Computed values

Task: estimate the DFT (LDA) result for LiCrS2 (#164) (remark: not the ground state).
Answer: net magnetization 0.75 μB/atom

Q: What does DFT-PBEsol give for ordered In0.5Al0.5P (#115) ([001] axis strained by +1%, remaining dimensions unchanged)?
A: The total (electronic + ionic) dielectric constant is 12.2.

Q: What does DFT-PBE give for ZrSiTe (P4/nmm)?
A: The C33 is 20.26 GPa, the C44 is 23.20 GPa, the polycrystalline Poisson's ratio ν (Hill average) is 0.154, the isotropic aggregate V_P is 3.737 km/s, the shear sound speed (polycrystalline) is 2.390 km/s and the θ_D from the mean sound velocity is 275.5 K.

Task: estimate the HSE06@PBE result for rock-salt MgS (Fm-3m).
Answer: calculated band gap 3.86 eV

Q: What does DFT-PBEsol give for α-ZnP2?
A: The calculated lowest direct bandgap is 1.465 eV.
In experiments on it, the smallest direct gap is 2.46 eV (at an unstated temperature).

Task: estimate the DFT-PBE result for defect pyrochlore AgTaO3 ((110)-plane biaxial strain: +1.2%).
Answer: atomic volume 14.8 Å^3/atom
In experiments on unstrained AgTaO3 (R3c), the volume is 12.10 Å³/atom (diffraction).

Task: estimate the PBE+D3(BJ) result for TiS2 (#164) ((0001)-plane biaxial strain: +1.5%) (remark: without LO-TO splitting).
Answer: highest optical phonon frequency at Γ 368 1/cm

Task: estimate the AM05 result for rock-salt SnS (Fm-3m).
Answer: atomic volume 24.3 Å^3/atom
Experimentally, it has a volume of 24.39 Å³/atom (diffraction).

Q: What does GLLB-SC give for Li3Te4TaO12 (#1)?
A: The hole effective mass m_h* harmonically averaged over directions is 2.992 m_e.

Q: What does PW91 give for TiGeO4 (Pmmm)?
A: The average electron effective mass is 0.47 m_e.

Task: estimate the MACE-MPA-0 (machine-learned potential) result for ordered Cs0.5Rb0.5Cl (#164) ((0001)-plane biaxial strain: +2%).
Answer: atomic volume 41.2 Å^3/atom

Task: estimate the HSE06@PBE result for Mg3Cd3SeTe5 (#156).
Answer: calculated band gap 1.85 eV

Task: estimate the DFT-PBEsol result for CoAl (R-3m) (no spin).
Answer: density of states N(E) averaged over approximately E_F ± 0.4 eV 1.044 states/eV per atom and E − E(FM start) 9.41 meV per Co atom

Task: estimate the SevenNet-0 (machine-learned potential) result for Sn3SiGe5C9 (#157) ((0001)-plane biaxial strain: +1%).
Answer: elastic strain energy 3.042 meV atom⁻¹ and average in-plane normal stress (+ tensile, − compressive) 3.564 GPa

Task: estimate the PBE+D3(BJ) result for NbSSe (#164) (same cell size and shape as MoSSe).
Answer: density of states N(E) averaged over approximately E_F ± 0.2 eV 0.835 states/eV per atom

Task: estimate the DFT-PBE result for InLuO3 (#155).
Answer: min. optical phonon freq. at Γ (imag. as negative) 114.5 1/cm